Computed values

formula; space group; lab value; functional; volume [Å³/atom]
H2Na2SSe; Pmc2_1; -; r2SCAN; 24
NaCdAs; Pnma; volume = 22.71 Å³/atom (diffraction); HSE06+D3; 21